Calculations on rubidium chlorate [R3m] with HSE06+D3 yield a calculated Eg (direct) of 7.01 eV.

Calculations on LaPdBi [F4̄3m] with vdW-DF2 yield an enthalpy of formation of -0.97 eV per atom.

Calculations on Ag5SbS4 [Cmc21] with vdW-DF2 yield an enthalpy of formation of -0.19 eV per atom.

Calculations on SnGeS₃ [P2₁/c] with r2SCAN0 yield a mean atomic volume of 27.1 Å^3/atom. As measured, it has a volume of 24.47 Å³/atom (diffraction).

With PBE0, we obtain for CsCeCdSe₃ [Cmcm] an enthalpy of formation of -1.63 eV per atom.

Calculations on monticellite (CaMgSiO4) [Pnma] with optB86b-vdW yield a mean atomic volume of 12.2 Å^3/atom. When it is measured, the volume is 12.20 Å³/atom (diffraction).

Calculations on chalcopyrite cadmium germanium arsenide with revPBE yield a speed of sound for longitudinal waves of 4.02 km/s, a vT of 2.26 km/s and a Debye temperature TD of 247 K. Measurements on CdGeAs2 (I-42d) find a longitudinal speed of sound of 3.78 km/s and a Debye temperature of 253 K (single crystal).

Calculations on CsCdInTe₃ [C2/c] with LDA (remark: it relaxed far from the starting structure) yield a mean atomic volume of 37.8 Å^3/atom. In experiments on it, the volume is 39.58 Å³/atom (293 K, diffraction).

Calculations on LLF [I4₁/a] with optB88-vdW yield a lattice constant a of 5.140 Å and a c lattice constant of 10.600 Å. Experiment gives it a = 5.13, c = 10.55 Å.

Calculations on α-samarium with rev-vdW-DF2 yield a lattice constant a of 3.603 Å and a c lattice constant of 26.007 Å. In experiments on it, a = 3.629, c = 26.2 Å (hexagonal axes, X-ray diffraction).

With G0W0@PBE, we obtain for monoclinic gallium(III) selenide (geometry optimized with r2SCAN) a calculated Eg (direct) of 2.20 eV. In experiments on Ga2Se3 (Cc), the band gap is 2.28 eV (optical absorption edge).

Calculations on CsCl-type TiOs (geometry optimized with r2SCAN) with RPA (remark: from hcp Ti) yield an enthalpy of formation of -0.71 eV per atom.